Calculated properties

beta-Zr2N2S was studied in r2SCANh, where its high-frequency relative permittivity equals 8.07, its minimum optical phonon frequency at q = 0 equals 72 cm⁻¹ and its maximum zone-center phonon frequency with LO-TO splitting equals 707 cm⁻¹.
triclinic Sr2V2O7 was studied in hybrid DFT (HSE06), where its calculated min. direct gap equals 5.09 eV. In experiments on it, the band gap is 2.97 eV (powder, UV-visible absorption edge).
Ag2MgGeS4 in Pc (temperature: 600, bands: hse06, carriers: electrons, doping: 19) was studied in AMSET without the carriers' screening of phonons (r2SCAN's bands fitted to HSE06's, with spin-orbit coupling), where its n-type carrier mobility at 600 K computed with AMSET equals 61 cm²/(V s), its electron mobility μe at 600 K along the second-highest-mobility axis (AMSET) equals 60 cm²/(V s), its Fröhlich scattering fraction for electrons in the impurity-free crystal at 600 K equals 93 %, its Fröhlich scattering rate for electrons in the pristine material at 600 K equals 102.3 per ps, its AMSET-calculated mobility at 600 K for an electron concentration of 10¹⁹ cm⁻³ equals 48 cm²/(V s) and its electrical conductivity at an electron concentration of 10¹⁹ cm⁻³ and 600 K (AMSET) equals 77 S/cm.
SrPdTeO6 in P312, no. 149 was studied in derived from AMSET without the carriers' screening of phonons (r2SCAN's bands fitted to HSE06's, with spin-orbit coupling), and from the phonons' Boltzmann equation (r2SCAN+rVV10), where its maximum n-type thermoelectric figure of merit at 600 K (κL scaled from 300 K) equals 0.0307.
TiTaN in P3m1 was studied in Ziman's formula (on r2SCAN's electron-phonon coupling, with PBEsol's spin-orbit correction), where its temperature coefficient of the phonon-limited resistivity at 300 K (r2SCAN, with any spin-orbit correction) equals 0.436 % per K.
Within vdW-DF-cx, Li3ZnF6 in R3, no. 146 (remark: the magnetic order is undecided) is found to have a maximum on-site magnetic moment of 0.24 μB, a saturation magnetic polarisation Js of 0.12 T, an abs((N_↑ − N_↓)/(N_↑ + N_↓)) at EF of 100 % and a lowest energy among non-FM spin configurations, referenced to FM of 18 meV per magnetic atom.
PbGe3Se4 in Pm, no. 6 was studied in HSE06, with r2SCAN's spin-orbit correction, where its calculated energy gap of the photodiode's absorbing layer equals 0.87 eV.
LaPd2Te2 in Pnma, no. 62 was studied in DFT (r2SCAN), where its bulk elastic modulus equals 78 GPa.
Within time-dependent r2SCAN, B2 CoBe is found to have a TDDFT principal electron energy-loss peak position of 25.4 eV.
Within DFT (r2SCAN), Hf5BSb3 in P63/mcm is found to have a calculated band gap Eg of 0.00 eV.
Within hybrid DFT (HSE06), PbZrO4 in P2/c, no. 13 is found to have a calculated band gap Eg of 3.31 eV.
BaTmCo4O7 in P1, no. 1 was studied in r2SCAN+U+rVV10 (remark: 4f moments left out; the magnetic order is undecided), where its magnetic moment per atom equals 0.00 Bohr magnetons per atom.
Within r2SCANh, zinc blende Ge0.5Si0.5 is found to have a calculated min. direct gap of 2.70 eV, a mass density of 3.95 g/cm3 and a decomposition energy (negative if stable) of 11 meV atom⁻¹.
TiGe2O6 in C2/c, no. 15 was studied in DD-r2SCANH with spin-orbit coupling, where its smallest vertical gap relative to the band gap Eg, both from DD-r2SCANH equals 0.08 eV.
Within DFT (r2SCAN), LiMnTiO4 in P4_322, no. 95 is found to have a maximum on-site magnetic moment of 3.22 μB, a saturation magnetic polarisation Js of 0.00 T and a lowest energy among non-FM spin configurations, referenced to FM of -29 meV per magnetic atom.
Within HSE06 with spin-orbit coupling where it matters, over all directions, defect chalcopyrite CdAl2Se4 in I-4, no. 82 is found to have an electron effective mass m* of 0.22 mₑ.